Calculated properties

At the PBE+U level, Sr2InNiO5 (Ima2) shows an average volume per atom of 14.3 Å³ per atom.
According to revPBE+D3(BJ), CsPbSnI5 (Fmmm) has an average volume per atom of 40.4 Å³ per atom.
According to rVV10, CrMo3O12 (Pm) (uniaxial [010] strain of +1%) has a harmonic mean of the directional hole effective masses of 1.867 m₀, a strain energy Es of 0.733 meV atom⁻¹ and a uniaxial stress (tension positive) of 1.863 GPa.
At the optB88-vdW level, paraelectric PbBi2Nb2O9 shows a calculated Eg^dir of 2.168 eV.
According to HSE06@PBE, Ag2PdP2O7 (C2/c) (+2% biaxial strain parallel to (010), zero out-of-plane strain) has a calculated bandgap of 3.02 eV.
At the GGA-PBEsol level, MoO2 (Fd-3m) (on the lattice of MnO2) shows a bulk modulus of 139 GPa.
At the GGA-PBEsol level, SnGe4S5 (Cm) shows a formation energy of -0.32 eV/atom.
At the r²SCAN level, TiTa (P-6m2) shows a calculated bandgap of 0.00 eV.
At the r²SCAN level, Hg3S2Se (Cm) (same cell size and shape as Cd3S2Se) shows a mean distance to the closest neighbouring atom of 2.565 Å and an average of the 4 shortest interatomic distances from the Hg site of 2.586 Å.
According to r²SCAN, CoNiC2 (P4/mmm) (on the lattice of CoNiB2) has a mean density of states in a window of roughly ±0.2 eV centred on EF of 0.461 states/eV per atom, an average vF of 5.666 10⁵ m/s, a spin polarization near the Fermi level of -3.62 % and a highest spin moment of any atom of 0.862 Bohr magnetons.
At the TPSS level, LaSb3O8 (Cm) (on the lattice of LaBi3O8) shows an average electron effective mass of 1.38 m₀.
At the GGA-PBEsol level, PbBi2Te4 (I-4m2) (pressure: 6 GPa) shows an average volume per atom of 31.2 Å³ per atom.
According to GGA-PBE, B20 NiSi (P2_13) (uniaxial [110] strain of +4.5%) has an average volume per atom of 11.6 Å³ per atom. As measured, unstrained NiSi (Pnma) has a volume of 12.15 Å³/atom (diffraction).
At the DFT-LDA level, HfWO4 (P21/c) (+1% uniaxial strain along [010]) shows a unit-cell parameter a of 5.631 Å, a b lattice parameter of 4.854 Å, a c lattice constant of 5.666 Å, a density of 10.18 g/cc, a mean distance to the closest neighbouring atom of 1.997 Å and a distance from hafnium to the closest atom in its first coordination shell of 2.036 Å.
According to DFT-LDA, Ru2AsTe (Pmm2) has a mean density of states in a window of roughly ±0.2 eV centred on EF of 0.491 states/eV per atom and an average vF of 3.683 10⁵ m/s.
At the GGA-PBEsol level, TlY2CuS4 (Cmcm) shows a lowest optical phonon frequency at Γ (imaginary shown as negative) of 24.43 cm^-1.